Calculated properties

When AuKPRb in Ama2 is calculated with DFT (PBEsol), the formation energy is -0.5 eV/atom. When In2Al2PAs3 in Cm is calculated with hybrid DFT (HSE06), the calculated smallest direct gap is 1.458 eV. We ran DFT (PBEsol) on Al2AsO8P in Cmmm (sheared by +1.2% between the [001] and [100] axes) and found that its energy relative to the unstrained cell is 0.876 meV/atom and its shear stress is 2.734 GPa. When LuCo3B2 in P6/mmm is calculated with SevenNet-0 (machine-learned potential), the volume is 11 Å³/atom. In the lab, it shows a volume of 10.77 Å³/atom (diffraction). When AgBa2O4 in I4/mmm is calculated with DFT (PBEsol), the volume is 16 Å³/atom. When Al2BaO6Zr in P-3m1 is calculated with DFT (PBEsol), the calculated smallest direct gap is 2.448 eV. When Ba4BrHN2 in R-3m (-0.75% isotropic strain within the (0001) plane) is calculated with DFT (PBEsol) (remark: without LO-TO splitting), the highest zone-center phonon frequency is 725 cm-1. When CrTa5 in P4/mmm is calculated with DFT (r2SCAN), the volume is 17 Å³/atom. When Ga4BAs5 in R3m (+1% uniaxial strain along [11-20], other dimensions held) is calculated with r²SCAN+D4, the energy relative to the unstrained cell is 0.967 meV/atom and the uniaxial stress, positive in tension is 1.477 GPa. We ran DFT (r2SCAN) on Au2Ti in I4/mmm (+1.2% isotropic strain within the (100) plane) and found that its density of states within about 0.2 eV of the Fermi level is 0.448 states/eV per atom, its mean Fermi velocity is 3.439 10⁵ m/s, its spin polarisation near the Fermi level is 41.84 %, its largest spin moment on one atom is 0.503 μB, its energy relative to the unstrained cell is 1.550 meV/atom and its mean in-plane stress, positive in tension is 1.166 GPa. We ran DFT (r2SCAN) on F6HgRbSc in P312 (+2.4% strain applied along the [11-20] axis) (remark: doubtful: two programs disagree under PBEsol) and found that its lattice constant c is 5.686 Å. We ran HISS on double perovskite La2LiNbO6 (-1% isotropic strain within the (001) plane) and found that its calculated smallest direct gap is 5.953 eV. When AsN4PSr in Cc (using the CaAsPN4 cell parameters) is calculated with DFT (r2SCAN), the static dielectric constant is 10. We ran DFT (r2SCAN) on ordered ZnTe0.5Se0.5 in Cm (+2.4% isotropic strain within the (001) plane) and found that its lowest optical phonon at the zone centre (negative if imaginary) is 38.36 cm⁻¹. When K2PtSe2 in Cmc2_1 is calculated with DFT (PBEsol), the mean electron effective mass is 0.60 m_e. When TiCuB in Cmcm is calculated with DFT (PBEsol), the density of states within about 0.2 eV of the Fermi level is 0.348 states/eV per atom, the shear modulus (Hill average) is 140.5 GPa, the Young's modulus (Hill average) is 340.7 GPa, the Poisson's ratio (Hill average) is 0.212, the longitudinal speed of sound in a polycrystal is 7.770 km/s and the transverse speed of sound in a polycrystal is 4.696 km/s. When Be3Se5TeZn3 in P3m1 is calculated with DFT (PBEsol), the hole mass (harmonic mean over directions) is 0.361 m_e, the shear modulus (Hill average) is 35.96 GPa, the Young's modulus (Hill average) is 91.68 GPa, the elastic constant C11 is 119.4 GPa and the elastic constant C12 is 42.51 GPa. When ordered CsYMg0.5Cd0.5Se3 in Amm2 is calculated with r²SCAN+SOC (remark: doubtful: it includes the strain energy of another functional's geometry), the formation energy is -1.7 eV/atom. We ran rev-vdW-DF2 on Hf2Zr2GeSi in C2 and found that its formation energy is -0.7 eV/atom. When ordered Si0.5Ge0.5Se2O6 in P-1 is calculated with SevenNet-l3i5 (machine-learned potential), the elastic Debye temperature is 344.4 K. We ran PET-OMat-S (machine-learned potential) on Co2Fe3MnNi2 in C222 and found that its formation energy is 0.0 eV/atom. When AgC2Cs in P4_2/mmc is calculated with DFT (r2SCAN), the static dielectric constant is 6. We ran r²SCAN+D3(BJ) on BrCsF2 in P6_3/mmc and found that its mean electron effective mass is 1.27 m_e. We ran BEEF-vdW on RuTi3 in Fm-3m and found that its net magnetic moment is 0.6 μB/atom.